Ag₂Nb₄O₁₁ (Cc, monoclinic) by TASK -> calculated direct–fundamental bandgap difference (TASK) 0.02 eV
Ga₂VO₄ (Imma, orthorhombic) by r2SCAN+U (remark: without scattering by electrons or spins) -> κ_L along a at 300 K (BTE, r2SCAN+U) 22.84 W/mK, κ_lat,b (300 K, BTE, r²SCAN+U) 22.97 W/mK, lattice thermal conductivity along the c axis at 300 K (BTE, r2SCAN+U) 25.62 W/mK, lattice thermal conductivity along the most conductive direction at 300 K (BTE, r2SCAN+U) 25.62 W/mK, κ_l,avg (300 K, isotopically pure, BTE, r²SCAN+U) 24.02 W/mK
CdSiN2 (I-42d) by r2SCAN -> optical dielectric constant 5.35, lowest optical phonon frequency ω_opt(Γ) 126 cm-1, highest Γ-point phonon frequency including LO–TO splitting 1004 cm-1
Sc₃Al₅O₁₂ (Ia3̄d, cubic) by GW (G₀W₀@r2SCAN) -> calculated band gap 7.0 eV
MgMnTe₂ (I4̄2d, tetragonal), temperature: 300 by Boltzmann equation in the hybrid HSE06 -> mean frequency-normalised phonon linewidth at 300 K from HSE06 Boltzmann transport 0.99 %, coherence (tunnelling) conductivity normalised to total κ_L at 300 K (HSE06 + BTE) 1.72 %
Sr4FeO6 (R-3c), (02-21) surface by r2SCAN -> surface energy γ 0.9 J/m2
ZnGa₂GeN₄ (I4̄2m, tetragonal) by r2SCAN with independent particles and HSE06's gap, at long wavelengths -> static birefringence Δn (IPA) 0.001, n(0) (IPA) 2.23
Nb2CuSi2 (C2/m), (31-1) surface by r2SCAN+rVV10 -> surface energy γ 2.1 J/m2
2H-molybdenum(IV) telluride (P6₃/mmc, hexagonal) by rev-vdW-DF2 -> formation energy -0.3 eV/atom; vs experimental value: MoTe2 (P21/m): formation enthalpy -84 kJ/mol (powder, 298.15 K, quoted from O'Hare and Hope)
Sr2P2Se6 (P21/c) by derived from AMSET without the carriers' screening of phonons (r2SCAN's bands fitted to HSE06's, with spin-orbit coupling), and from the phonons' Boltzmann equation (r2SCAN+rVV10) -> peak p-type ZT at 600 K with the lattice thermal conductivity scaled from 300 K 0.189
MoCoB₂ (Pnma, orthorhombic) by linear response in PBEsol -> λ_e-ph 0.58
CaNiRuB₂ (I4̄m2, tetragonal) by r2SCAN -> volume per atom 14 Å³ per atom
ThRu₃C (Pm3̄m, cubic), (111) slab by r2SCAN -> electron work function 4.2 eV
cadmium thiogermanate (Cc, monoclinic) by r2SCAN -> shear modulus G 19 GPa, elastic modulus 49 GPa
Sb₃SeS₃ (P1̄, triclinic) by r2SCAN+rVV10 -> volume per atom 28 Å³ per atom
ZrMn₄Si₂ (P4₂/mnm, tetragonal), (001) slab by r2SCAN -> surface energy γ 2.1 J/m2
Ag2CdGeTe4 (I-4), temperature: 300 by Boltzmann equation in PET-OMAD, on a structure that the potential relaxed and DFT didn't -> orientationally averaged κ_ph at T = 300 K from the BTE with MLIP force constants 1.21 W/mK, MLIP-BTE lattice thermal conductivity κ_L in the best-conducting direction at 300 K 1.22 W/mK, smallest principal value of the MLIP-based BTE lattice thermal conductivity tensor at 300 K 1.18 W/mK, highest-to-lowest directional ratio of lattice thermal conductivity κ_l at 300 K obtained by solving the BTE with a machine learning potential (MLP) 1.03, κ_L,avg (300 K, isotopically pure, BTE, MLIP) 1.22 W/mK, average phonon linewidth-to-frequency ratio at 300 K from the Boltzmann transport equation with a machine-learned interatomic potential 4.12 %
Zn₃MoN₄ (Pmn2₁, orthorhombic) by Boltzmann equation in r2SCAN -> coherence fraction κ_C/(κ_P + κ_C) at 300 K from r2SCAN BTE calculations 0.83 %, anisotropy factor κ_lat(max)/κ_lat(min) at T = 300 K from the BTE with the r2SCAN meta-GGA 1.21, smallest eigenvalue of the κ_L tensor at 300 K (r2SCAN-BTE) 28.99 W/mK, r2SCAN BTE mode-averaged phonon linewidth normalized by frequency at 300 K 1.08 %, Tr(κ_L)/3 (r2SCAN, T = 300 K) 31.49 W/mK
Al₂MoO₆ (P4₂/mnm, tetragonal), (211) slab by r2SCAN -> surface energy γ 1.0 J/m2
RaSiO₃ (Pm3̄m, cubic) by r2SCAN -> electron density-of-states effective mass 0.18 mₑ, valence-band DOS effective mass 5.77 mₑ, electron effective mass in the lightest direction 0.19 mₑ, heaviest principal electron mass 0.19 mₑ, absolute CBM offset between spin channels 0.00 eV, smallest energy separation to the next band among states near the valence band maximum 0.00 eV
Ag2InAlSe4 (I-4), (102) surface by r2SCAN -> surface energy γ 0.4 J/m2
Ca2PtAg (P21/m) by r2SCAN -> net spin moment 0.0 Bohr magnetons per atom
Fe₅SiO₈ (P2₁/c, monoclinic) by r2SCAN+U -> net spin moment 0.0 Bohr magnetons per atom
Fe₈Co₂Ga (C2/m, monoclinic) by r2SCAN -> formation energy -0.1 eV/atom